{"compound": "Bi2Ba2O2S3", "space_group": "#12", "method": "r²SCAN0", "calculated smallest direct gap [eV]": 3.156}
{"compound": "Hg5CdS4Te2", "space_group": "#156", "system": "ε_[11-20] = +1%, uniaxial", "method": "r²SCAN", "lowest optical phonon at the zone centre (negative if imaginary) [cm⁻¹]": 13.06}
{"compound": "Li5HF4", "space_group": "#166", "system": "biaxially strained by +2% in the (0001) plane", "method": "HSE", "calculated band gap [eV]": 6.45}
{"compound": "In2TlRbCl4", "space_group": "#10", "system": "biaxially strained by +2.4% in the (010) plane", "method": "DD-RSH-CAM", "calculated band gap [eV]": 3.73}
{"compound": "V2TaSi6", "space_group": "#21", "method": "MACE-MPA-0 (machine-learned potential)", "shear modulus (Hill average) [GPa]": 149.4, "Young's modulus (Hill average) [GPa]": 363.4, "Poisson's ratio (Hill average)": 0.217, "longitudinal speed of sound in a polycrystal [km/s]": 8.131, "transverse speed of sound in a polycrystal [km/s]": 4.890, "elastic Debye temperature [K]": 679.1}
{"compound": "AlGaInAs3", "space_group": "#8", "method": "HSE", "calculated band gap [eV]": 1.36}
{"compound": "Mg2SiO4", "space_group": "Fd-3m", "system": "-2.4% biaxial strain in the (001) plane", "measured": "unstrained Mg2SiO4 (spinel, Fd-3m): highest zone-centre phonon 837 cm⁻¹ (powder, micro-Raman)", "method": "r²SCAN", "remark": "without LO-TO splitting", "highest zone-center phonon [cm-1]": 863}
{"compound": "Bi2Ba2O2TeS2", "space_group": "#12", "method": "HSE", "highest zone-centre vibration of the computed cell [cm⁻¹]": 578.1}
{"compound": "MoHf2", "space_group": "#123", "method": "MACE-MPA-0 (machine-learned potential)", "formation energy [eV/atom]": 0.00}
{"compound": "RhAgS2", "space_group": "#160", "method": "HSE", "density [g/cm³]": 6.303, "mean distance to the nearest neighbour [Å]": 2.381, "lattice constant a [Å]": 3.540, "lattice constant c [Å]": 20.02, "shortest distance from Rh to another atom [Å]": 2.351}
{"compound": "InGa3P3Sb", "space_group": "R3m", "system": "+0.5% biaxial strain in the (0001) plane", "method": "GGA-PBEsol", "energy relative to the unstrained cell [meV/atom]": 0.534, "mean in-plane stress, positive in tension [GPa]": 0.724}
{"compound": "nickel monosilicide", "space_group": "#59", "measured": "NiSi (Pnma): highest zone-centre phonon 398 cm⁻¹ (film, Raman scattering at room temperature)", "method": "PET-OMat-S (machine-learned potential)", "remark": "without LO-TO splitting", "highest zone-center phonon [cm-1]": 412}
{"compound": "MgCdSSe", "space_group": "#115", "method": "HISS+SOC", "volume [Å³/atom]": 25.4}
{"compound": "GaCoRe2", "space_group": "#216", "method": "GGA-PBEsol", "magnetic moment [μB/atom]": 0.43}
{"compound": "Cu2SrBa3O4Se2", "space_group": "#107", "method": "SevenNet-0 (machine-learned potential)", "formation energy [eV/atom]": -1.80}
{"compound": "Ga2CaBa5O2", "space_group": "#139", "method": "r²SCAN+D4", "density of states within about 0.4 eV of the Fermi level [states/eV per atom]": 0.653}
{"compound": "Al6Pt4RhCu", "space_group": "#139", "method": "HISS", "calculated band gap [eV]": 0.00}
{"compound": "AlGa2NP2", "space_group": "#156", "method": "TM", "formation energy [eV/atom]": -0.33}
{"compound": "strontium triarsenide", "space_group": "#12", "method": "GGA-PBEsol", "remark": "without LO-TO splitting", "highest zone-center phonon [cm-1]": 237}
{"compound": "hafnium silicate", "space_group": "#141", "method": "r²SCAN", "bulk modulus [GPa]": 244}
{"compound": "KRb2CsH4", "space_group": "#65", "method": "LDA", "calculated band gap [eV]": 1.99}
{"compound": "Sn4GeS5", "space_group": "#166", "method": "r²SCAN", "elastic constant C44 [GPa]": 52.68, "Poisson's ratio (Hill average)": 0.250, "longitudinal speed of sound in a polycrystal [km/s]": 4.648, "transverse speed of sound in a polycrystal [km/s]": 2.682, "elastic Debye temperature [K]": 309.5}
{"compound": "CuScBaSe3", "space_group": "#63", "system": "in the unit cell of BaScCuS3", "method": "r²SCAN", "mean distance to the nearest neighbour [Å]": 2.540, "mean distance from the Se site to its first shell of neighbours [Å]": 2.458}
{"compound": "IrAuIn2", "space_group": "Fm-3m", "method": "PBEsol+SOC", "formation energy [eV/atom]": 0.02}